First-principles data

crystal	space group	system	measured	method	remark	maximum zone-center phonon frequency (no LO-TO splitting) [cm^-1]
PbS2	P42/mnm, #136	-	-	PET-OMat-S (machine-learned potential)	without LO-TO splitting	267
trirutile ZnTa2O6	-	uniaxial [001] strain of +3%, laterally clamped	-	GGA-PBEsol	without LO-TO splitting	854
LiO	P42/mnm, #136	under 6 GPa	LiO (P63/mmc) at ambient pressure: highest zone-centre phonon = 790 cm⁻¹ (powder, Raman)	GGA-PBEsol	without LO-TO splitting	888
TiMo2Si2C5	R3m, #160	biaxially strained by +2% in the (0001) plane, cell otherwise fixed	-	PET-OMAD-S (machine-learned potential)	without LO-TO splitting	758
MnFeSn2	Fm-3m, #225	-	-	GGA-PBEsol	without LO-TO splitting	183
SnS2	Fd-3m, #227	[001] axis strained uniaxially by -1.2%	unstrained SnS2 (P-3m1): highest zone-centre phonon = 339 cm⁻¹ (single crystal, room-temperature far-infrared reflectivity)	CHGNet 0.3.0 (machine-learned potential)	without LO-TO splitting	292
InAl5AsSb5	P3m1, #156	-1.5% isotropic strain within the (11-20) plane	-	PET-MAD-S 1.6 (machine-learned potential)	without LO-TO splitting	362
Ta3Ru4Cu	Pmmm	+4.5% uniaxial strain along [001]	-	r²SCAN	without LO-TO splitting	228
B2 PdCu	-	biaxially strained by -1.5% in the (111) plane, cell otherwise fixed	-	r²SCAN	without LO-TO splitting	233
SiGe4	R3m, #160	-	-	GGA-PBEsol	without LO-TO splitting	395
CsMgSbBr6	P312, #149	under 6 GPa	-	r²SCAN+D3(BJ)	without LO-TO splitting	298
Mg3ZnCd	Imm2, #44	under 0.5 GPa	-	PET-OMat-S (machine-learned potential)	without LO-TO splitting	272
TaTiC	Pmmn, #59	-	-	PET-MAD-S 1.6 (machine-learned potential)	without LO-TO splitting	682
CaLaInSn	F-43m	-	-	GGA-PBEsol	without LO-TO splitting	161
Al4GaPAs4	R3m	-	-	GFN1-xTB (tight binding)	without LO-TO splitting	374
MgCN2	Pnma, #62	-	-	r²SCAN	without LO-TO splitting	2170
3R-NbSe2	R3m	-	-	HSE06+D3(BJ)	without LO-TO splitting	307
LuZr3N4	Pm-3m	-	-	MACE-MPA-0 (machine-learned potential)	without LO-TO splitting	450
graphite (C)	P63/mmc	+1.2% shear strain between [11-20] and [0001]	unstrained C (hexagonal graphite, P63/mmc): highest zone-centre phonon = 1588 cm⁻¹ (infrared spectroscopy)	rVV10	doubtful: the differences between the cells may be largely numerical noise or rounding; without LO-TO splitting	1560
MoPt3	I4/mmm, #139	-	-	HSE	without LO-TO splitting	190
Hg2Zn3S2Te3	Imm2, #44	-	-	Stillinger-Weber (force field)	without LO-TO splitting	415
zincblende HgSe	F-43m, #216	[111] axis strained uniaxially by -1.5%	unstrained HgSe (F-43m): highest zone-centre phonon = 132 cm⁻¹ (far-infrared reflectivity)	MACE-MPA-0 (machine-learned potential)	without LO-TO splitting	107
Ba4P2O	Cmce, #64	+0.5% isotropic strain within the (001) plane	-	GGA-PBEsol	without LO-TO splitting	385
skippenite (Bi2Se2Te)	-	under 3 GPa	Bi2Se2Te (rhombohedral tetradymite-type, R-3m) at ambient pressure: highest zone-centre phonon = 159 cm⁻¹ (300 K, polarised micro-Raman)	r²SCAN+D3(BJ)	without LO-TO splitting	181
defect chalcopyrite HgAl2Te4	-	-	-	PET-OMAD-S (machine-learned potential)	without LO-TO splitting	331
SrGaB2O6	R-3, #148	+0.5% isotropic strain within the (0001) plane	-	PET-OMat-S (machine-learned potential)	without LO-TO splitting	1168
β-SrCN2	-	under 4 GPa	-	GGA-PBEsol	without LO-TO splitting	2082
Cs2TiBr4Cl2	I4/mmm, #139	-	-	GGA-PBEsol	without LO-TO splitting	333
CaMg5As4	P-3m1, #164	-4.5% isotropic strain within the (10-10) plane	-	MACE-MPA-0 (machine-learned potential)	without LO-TO splitting	278
Rb2Ag2HfS4	C222	-	-	HSE	without LO-TO splitting	372
NiCu2In4	R-3m	on the lattice of NiAu2In4	-	r²SCAN	without LO-TO splitting	187
Al2Ge	P-3m1, #164	-	-	HSE06+D3(BJ)	without LO-TO splitting	256